[r²SCAN] RhScGe in No. 189: a-axis lattice constant = 6.663 Å, cell length c = 3.840 Å, mass density = 7.440 g/cm3, average distance from each atom to its closest neighbor = 2.613 Å, average distance from Rh to its 12 nearest neighbors = 2.842 Å [experimental value: a = 6.672, c = 3.794 Å]
[r²SCAN] ZnCo₃Sc₄ in No. 123, Cd dopant on a Zn site, 1 in 4: a-axis lattice constant = 3.168 Å, cell length c = 13.21 Å, avg. dopant–NN distance (14 neighbors) = 3.096 Å, ΔV/V (per-atom volumes) = 1.558 %
[PBEsol] Ni₇Cr in No. 187, Au dopant on a Ni site (site 3 of 3), 1 in 21: a-axis lattice constant = 4.956 Å, cell length c = 4.048 Å, avg. dopant–NN distance (12 neighbors) = 2.546 Å, ΔV/V (per-atom volumes) = 3.060 %
[r²SCAN] Al₄NiRh₂Ru in No. 38: a-axis lattice constant = 4.155 Å, b-axis length = 5.963 Å, cell length c = 8.304 Å, mass density = 7.643 g/cm3, average distance from each atom to its closest neighbor = 2.539 Å, average distance from Ru to its 8 nearest neighbors = 2.552 Å
[r²SCAN] Al₂ZnCu₃ in No. 74: a-axis lattice constant = 4.164 Å, b-axis length = 5.841 Å, cell length c = 12.53 Å, mass density = 6.757 g/cm3, average distance from each atom to its closest neighbor = 2.539 Å, minimum nearest-neighbour distance = 2.534 Å
[HSE06] ZnAl2O4 spinel in Fd-3m, Ag substituting for Al, 1 in 8: a-axis lattice constant = 8.174 Å, avg. dopant–NN distance (6 neighbors) = 2.119 Å, ΔV/V (per-atom volumes) = 3.484 %
[r²SCAN] hexagonal cadmium sulphide, Ti dopant on a Cd site, 5.56% Ti: a-axis lattice constant = 4.160 Å, cell length c = 6.762 Å, ΔV/V (per-atom volumes) = -0.238 %
[r²SCAN] NiPtRhW in No. 119, Zn dopant on a Pt site, 1 in 8: a-axis lattice constant = 3.790 Å, cell length c = 7.599 Å, avg. dopant–NN distance (12 neighbors) = 2.662 Å, ΔV/V (per-atom volumes) = -0.384 %